Q: What does HSE06 give for orthorhombic ordered Mg0.75Zn0.25O (space group No. 47)?
A: The calculated direct gap E_g,dir is 5.376 eV.

Q: What does DD-r2SCANH give for tetragonal As2KTa (space group No. 122) (biaxially strained by -0.8% in the (001) plane)?
A: The calculated direct gap E_g,dir is 1.136 eV.

Task: estimate the r²SCAN result for monoclinic ordered Sc0.5In0.25Al0.25N (space group No. 6) (+1% uniaxial strain parallel to [010]).
Answer: calculated direct gap E_g,dir 2.539 eV

Q: What does HSE06+D3(BJ) give for CSe2 (space group C2/c)?
A: The calculated direct gap E_g,dir is 2.543 eV.

Measurements on unstrained SiC (3C, F-43m) find a smallest direct gap of 6.0 eV (298 K).
Task: estimate the HSE06 result for 2H-silicon carbide ([1-100], [11-20] shear strain component = +1.5%).
Answer: calculated direct gap E_g,dir 5.094 eV

Q: What does PBEsol give for Cd4HgS2Se3 (space group R3m) (remark: doubtful: the gap is so narrow that the bands may be crossed or inverted)?
A: The calculated direct gap E_g,dir is 0.036 eV.

Q: What does MS2 give for Ga5As4Sb (space group R3m) (at 3 GPa) (remark: doubtful: the gap is so narrow that the bands may be crossed or inverted)?
A: The calculated direct gap E_g,dir is 0.135 eV.

Task: estimate the LDA result for CaMgSe2 (space group R3m).
Answer: calculated direct gap E_g,dir 2.475 eV

Task: estimate the HISS result for tetragonal ordered CdS0.5Se0.5 (space group No. 141).
Answer: calculated direct gap E_g,dir 1.950 eV

Task: estimate the DD-RSH-CAM result for SrOF (space group C2/m).
Answer: calculated direct gap E_g,dir 8.943 eV

Q: What does optB88-vdW give for trigonal InSiTe3 (space group No. 162) (-1.6% uniaxial strain parallel to [1-100])?
A: The calculated direct gap E_g,dir is 0.646 eV.

Q: What does HSE06 give for LiAg3I4 (space group I-42m) (+3% biaxial strain in the (001) plane, other dimensions held)?
A: The calculated direct gap E_g,dir is 3.020 eV.

Task: estimate the optB88-vdW result for trigonal PtS6SnTi (space group No. 156) ([1-100], [11-20] shear strain component = +5.4%) (remark: doubtful: the cells may differ in a second way, such as a distortion that only some of them made, so their differences needn't come from the stated change).
Answer: calculated direct gap E_g,dir 0.404 eV

Q: What does HSE06 give for tetragonal Cl5Cs2Sc (space group No. 123)?
A: The calculated direct gap E_g,dir is 5.107 eV.

Task: estimate the HISS result for ZnHg2Te3 (space group I-4m2).
Answer: calculated direct gap E_g,dir 0.843 eV

Measurements on MgSiO3 (enstatite, Pbca) at ambient pressure find a band gap of 8.8 eV (300 K, normal-incidence specular reflectance).
Q: What does DD-RSH-CAM give for rhombohedral magnesium metasilicate (space group No. 155) (at 6 gigapascals)?
A: The calculated direct gap E_g,dir is 9.768 eV.

Q: What does GW (G₀W₀@HSE06) give for cubic K3NaS4Ti (space group No. 215) (at the lattice parameters of NaAg3TiS4)?
A: The calculated direct gap E_g,dir is 3.502 eV.

Task: estimate the HSE06 result for rhombohedral Ba2BiO6Sb (at 2 gigapascals).
Answer: calculated direct gap E_g,dir 4.028 eV

Q: What does HSE06 give for tetragonal ordered MgSe0.25Te0.75 (space group No. 121) (biaxially strained by -1.6% in the (001) plane)?
A: The calculated direct gap E_g,dir is 3.104 eV.

Task: estimate the r²SCAN result for In3Ga2P5 (space group I-4m2).
Answer: calculated direct gap E_g,dir 1.266 eV

Task: estimate the HSE06 result for tetragonal Ca4O3S (space group No. 121) (at 12 gigapascals).
Answer: calculated direct gap E_g,dir 5.303 eV

Task: estimate the GW (G₀W₀@HSE06) result for tetragonal InN3Sc2 (space group No. 139).
Answer: calculated direct gap E_g,dir 1.731 eV

Task: estimate the HSE06 result for Cu2CdSnS2Se2 (space group Fmm2).
Answer: calculated direct gap E_g,dir 0.884 eV

Task: estimate the LDA result for trigonal BeTe3Zn2 (space group No. 156) (at 1 gigapascals) (remark: doubtful: the result may owe much to the strain of another method's geometry).
Answer: calculated direct gap E_g,dir 1.612 eV

Task: estimate the HSE06 result for rhombohedral HfMgSe3 (space group No. 148).
Answer: calculated direct gap E_g,dir 2.558 eV

Task: estimate the PBE0 result for CsRbK2Au2Sb2 (space group Pm) (-0.5% biaxial strain in the (001) plane).
Answer: calculated direct gap E_g,dir 2.276 eV

Q: What does r²SCAN give for Cu2InGaO4 (space group P2/m)?
A: The calculated direct gap E_g,dir is 0.959 eV.

Measurements on unstrained PtS (P42/mmc) find a band gap of 1.4 eV (powder, diffuse reflectance).
Task: estimate the M08-HX result for PtS (space group P42/mmc) (-2.4% biaxial strain in the (110) plane, other dimensions held).
Answer: calculated direct gap E_g,dir 4.751 eV

Q: What does r2SCAN+D3(BJ) give for LuAlCl6 (space group C2)?
A: The calculated direct gap E_g,dir is 5.352 eV.

Q: What does DD-r2SCANH give for rhombohedral ordered Cd0.2Zn0.8O (space group No. 160)?
A: The calculated direct gap E_g,dir is 2.218 eV.

Q: What does B3PW91 give for monoclinic palladium diphosphide (space group No. 15) (-2.4% uniaxial strain parallel to [001])?
A: The calculated direct gap E_g,dir is 1.915 eV.

Q: What does HSE06 give for cubic HgKSbSr (space group No. 216)?
A: The calculated direct gap E_g,dir is 1.363 eV.